Simulation summary

Within DFT-r2SCAN, La3CuSiSe7 [P63] is found to have an average static dielectric constant of 15.0, an average polar phonon energy of 23 meV and a mean phonon energy of 19 meV.

Within DFT-r2SCAN, the hafnium zirconium oxide HfZr₃O₈ [#1] is found to have an average static dielectric constant of 24.3, an average polar phonon energy of 78 meV and a mean phonon energy of 46 meV.

In experiments on TeO2 (P41212), the static permittivity is 23.4 (single crystal, 298 K). paratellurite (TeO₂) was studied in DFT-r2SCAN, where its average static dielectric constant equals 20.5, its average polar phonon energy equals 58 meV and its mean phonon energy equals 40 meV.

Within DFT-r2SCAN, the indium gallium phosphide In₇GaP₈ [#216] is found to have an average static dielectric constant of 12.5, an average polar phonon energy of 43 meV and a mean phonon energy of 26 meV.

As measured, GaN (P63mc) has a static permittivity of 8.9 (wurtzite, 298 K). the gallium nitride GaN was studied in DFT-r2SCAN, where its average static dielectric constant equals 9.8, its average polar phonon energy equals 92 meV and its mean phonon energy equals 53 meV.

Within DFT-r2SCAN, Zn2SeS [P3m1] is found to have an average static dielectric constant of 8.8, an average polar phonon energy of 37 meV and a mean phonon energy of 23 meV.

Within DFT-r2SCAN, CdCu₂SiTe₂Se₂ [#42] is found to have an average static dielectric constant of 12.1, an average polar phonon energy of 22 meV and a mean phonon energy of 19 meV.

half-Heusler NiScSb was studied in DFT-r2SCAN, where its average static dielectric constant equals 20.7, its average polar phonon energy equals 31 meV and its mean phonon energy equals 23 meV.

ZnSrAsO [#164] was studied in DFT-r2SCAN, where its average static dielectric constant equals 12.2, its average polar phonon energy equals 45 meV and its mean phonon energy equals 25 meV.

Within DFT-r2SCAN, the magnesium cadmium selenide Mg₃CdSe₄ [#215] is found to have an average static dielectric constant of 7.3, an average polar phonon energy of 35 meV and a mean phonon energy of 22 meV.

the indium aluminum arsenide In₇AlAs₈ [#216] was studied in DFT-r2SCAN, where its average static dielectric constant equals 14.7, its average polar phonon energy equals 30 meV and its mean phonon energy equals 20 meV.

MgSiAsP [#9] was studied in DFT-r2SCAN, where its average static dielectric constant equals 10.5, its average polar phonon energy equals 49 meV and its mean phonon energy equals 32 meV.

Within DFT-r2SCAN, ZnMgTeSe [#160] is found to have an average static dielectric constant of 8.4, an average polar phonon energy of 33 meV and a mean phonon energy of 20 meV.

Experimentally, VYO4 (I41/amd) has a static permittivity of 9.9 (polycrystal, microwave dielectric measurement). Within DFT-r2SCAN, scheelite-type VYO₄ [#88] is found to have an average static dielectric constant of 15.2, an average polar phonon energy of 67 meV and a mean phonon energy of 49 meV.

Within DFT-r2SCAN, In₂Li₂SiS₆ [#9] is found to have an average static dielectric constant of 8.9, an average polar phonon energy of 35 meV and a mean phonon energy of 30 meV.

Within DFT-r2SCAN, wurtzite-stannite CdCu₂SiS₄ is found to have an average static dielectric constant of 9.2, an average polar phonon energy of 33 meV and a mean phonon energy of 28 meV.

Within DFT-r2SCAN, Mg₆SeS₅ [#12] is found to have an average static dielectric constant of 15.5, an average polar phonon energy of 48 meV and a mean phonon energy of 27 meV.

the magnesium zinc telluride MgZnTe₂ [#122] was studied in DFT-r2SCAN, where its average static dielectric constant equals 8.6, its average polar phonon energy equals 30 meV and its mean phonon energy equals 18 meV.

CdCu₂SiTeS₃ [#8] was studied in DFT-r2SCAN, where its average static dielectric constant equals 10.6, its average polar phonon energy equals 28 meV and its mean phonon energy equals 25 meV.

Within DFT-r2SCAN, In₂TeSe₄ [#87] is found to have an average static dielectric constant of 18.2, an average polar phonon energy of 22 meV and a mean phonon energy of 16 meV.

Within DFT-r2SCAN, the magnesium hafnium oxide MgHf₂O₅ [#63] is found to have an average static dielectric constant of 11.4, an average polar phonon energy of 79 meV and a mean phonon energy of 45 meV.

Within DFT-r2SCAN, MgCdTeSe [R3m] is found to have an average static dielectric constant of 8.5, an average polar phonon energy of 29 meV and a mean phonon energy of 18 meV.

Experiment gives GaP (zincblende, F-43m) a static permittivity of 11.1 (300 K). Within DFT-r2SCAN, 2H-GaP is found to have an average static dielectric constant of 11.1, an average polar phonon energy of 49 meV and a mean phonon energy of 31 meV.

Within DFT-r2SCAN, the lithium hafnium fluoride Li₂HfF₆ [#162] is found to have an average static dielectric constant of 8.0, an average polar phonon energy of 64 meV and a mean phonon energy of 38 meV.

In the lab, AlYO3 (Pnma) shows a static permittivity of 16 (298 K). YAP (AlYO₃) was studied in DFT-r2SCAN, where its average static dielectric constant equals 16.5, its average polar phonon energy equals 80 meV and its mean phonon energy equals 51 meV.

Within DFT-r2SCAN, the cadmium zinc telluride Cd₃ZnTe₄ [#121] is found to have an average static dielectric constant of 10.5, an average polar phonon energy of 21 meV and a mean phonon energy of 13 meV.

the gallium aluminum antimonide GaAl₄Sb₅ [#44] was studied in DFT-r2SCAN, where its average static dielectric constant equals 12.2, its average polar phonon energy equals 37 meV and its mean phonon energy equals 24 meV.

Within DFT-r2SCAN, the iridium antimonide IrSb₃ [#204] is found to have an average static dielectric constant of 25.2, an average polar phonon energy of 21 meV and a mean phonon energy of 18 meV.

ilmenite-type SnZnO₃ was studied in DFT-r2SCAN, where its average static dielectric constant equals 13.1, its average polar phonon energy equals 65 meV and its mean phonon energy equals 43 meV.

CuY₃GeS₇ [#173] was studied in DFT-r2SCAN, where its average static dielectric constant equals 15.2, its average polar phonon energy equals 34 meV and its mean phonon energy equals 26 meV.

Within DFT-r2SCAN, the magnesium cadmium telluride Mg₃CdTe₄ [#115] is found to have an average static dielectric constant of 7.9, an average polar phonon energy of 29 meV and a mean phonon energy of 18 meV.

Experimentally, MgSiN2 (Pna21) has a static permittivity of 10 (powder). orthorhombic MgSiN2 [Pna21] was studied in DFT-r2SCAN, where its average static dielectric constant equals 8.3, its average polar phonon energy equals 105 meV and its mean phonon energy equals 66 meV.